Within GGA-PBE, ilmenite-type NiTiO3(0001) surface (9.2 Å thick film) is found to have a calculated band gap of 0.5 eV.
Fe3CoPdNi(0 1 0) surface (Amm2, orthorhombic) (3.7 Å thick film) was studied in r²SCAN+rVV10, where its calculated band gap equals 0.0 eV.
Au2O3(0 1 0) surface (Fdd2, orthorhombic) (12.8 Å thick film) was studied in HSE06@PBE, where its calculated band gap equals 1.3 eV.
Within HSE06@PBE, stishovite (SiO2) (P42/mnm) is found to have a calculated band gap of 7.2 eV. Experiment gives it an optical gap of 8.75 eV (single crystal, 290 K, optical absorption threshold).